First-principles data

Q: What does DD-r2SCANH give for the neutral point defect v_{O} (site 2 of 4) in magnesium zirconium niobium oxide MgZrNb₂O₈ (C2, #5) (24-atom host supercell)?
A: The calculated largest energy gap near the Fermi level is 2.752 eV and the calculated HOMO-LUMO gap is 2.356 eV.

Task: estimate the HSE06 hybrid DFT result for the neutral point defect Zn_{Sn} in zinc tin selenide Zn₂SnSe₄ (P-42m, #111) (28-atom host supercell).
Answer: calculated largest energy gap near the Fermi level 1.448 eV and calculated HOMO-LUMO gap 0.000 eV

Task: estimate the HISS result for the neutral point defect Au_{Br} (site 2 of 2) in rubidium gold bromide Rb₄AuBr₃ (Cmmm, #65) (32-atom host supercell).
Answer: calculated largest energy gap near the Fermi level 3.839 eV and calculated HOMO-LUMO gap 3.839 eV

Task: estimate the r2SCAN+D3(BJ) result for the point defect As_{Se} (next to 1 Cu and 1 Nb) in potassium copper niobium selenide KCu₂NbSe₄ (Pm, #6) (on 1 of 16 sublattice sites).
Answer: calculated largest energy gap near the Fermi level 1.085 eV and calculated HOMO-LUMO gap 0.233 eV

Task: estimate the HSE06 hybrid DFT result for the point defect As_{N} (site 2 of 3) in wurtzite-derived MoN₄Zn₃ (on 1 of 16 sublattice sites).
Answer: calculated largest energy gap near the Fermi level 2.247 eV and calculated HOMO-LUMO gap 2.247 eV

Task: estimate the r2SCAN0 result for AgCuCdGeSe4 (I-4).
Answer: calculated largest energy gap near the Fermi level 1.779 eV and calculated HOMO-LUMO gap 1.779 eV

Q: What does DD-r2SCANH give for ordered AlP₀.₈As₀.₂ (Cm, #8)?
A: The calculated largest energy gap near the Fermi level is 2.499 eV and the calculated HOMO-LUMO gap is 2.499 eV.

Q: What does HSE06 hybrid DFT give for a neutral S vacancy (next to 2 Mo and 1 V) in a sheet of VMoNbS6 (27-atom cell)?
A: The calculated largest energy gap near the Fermi level is 0.477 eV and the calculated HOMO-LUMO gap is 0.216 eV.

Task: estimate the DFT (PBEsol) result for a neutral O vacancy (next to 3 Ga and 1 Zn) in MgZnGa4O8 (C2/m) (28-atom cell).
Answer: calculated largest energy gap near the Fermi level 1.132 eV and calculated HOMO-LUMO gap 1.132 eV
As measured, undoped MgZnGa4O8 (alloy, Fd-3m) has a band gap of 4.75 eV (optical absorption).

Task: estimate the HSE06 hybrid DFT result for the point defect As_{Sb} in cesium potassium zinc antimonide Cs₂K₂ZnSb₂ (R-3m, #166) (on 1 of 8 sublattice sites).
Answer: calculated largest energy gap near the Fermi level 1.450 eV and calculated HOMO-LUMO gap 1.450 eV

Task: estimate the HSE06 hybrid DFT result for the neutral point defect v_{Mo} (next to 1 S and 5 Se) in a sheet of Mo₃S₂Se₄ (27-atom host supercell).
Answer: calculated largest energy gap near the Fermi level 0.603 eV and calculated HOMO-LUMO gap 0.603 eV

Q: What does HSE06 hybrid DFT give for the neutral point defect v_{Ni} in Hf-Zr-Ni-Bi compound HfZr₂Ni₄Bi₄ (Fmm2, #42) (33-atom host supercell)?
A: The calculated largest energy gap near the Fermi level is 0.383 eV and the calculated HOMO-LUMO gap is 0.383 eV.

Task: estimate the HSEsol result for the point defect Nb_{V} in O₇P₂V (P2₁, #4) (on 1 of 4 sublattice sites) (remark: doubtful).
Answer: calculated largest energy gap near the Fermi level 1.512 eV

Q: What does DFT-LDA give for the point defect Ga_{Zn} in AsHRb₂Zn (P2₁/m, #11) (on 1 of 6 sublattice sites) (remark: doubtful)?
A: The calculated largest energy gap near the Fermi level is 0.845 eV.

Q: What does DFT (PBEsol) give for HgZn7Se8 (Pm)?
A: The calculated largest energy gap near the Fermi level is 0.667 eV and the calculated HOMO-LUMO gap is 0.667 eV.

Task: estimate the DFT (PBEsol) result for the point defect Ge_{Sn} in O₈SiSn₆ (F-43m, #216) (dopant: Ge, 16.7%).
Answer: calculated largest energy gap near the Fermi level 1.400 eV and calculated HOMO-LUMO gap 1.400 eV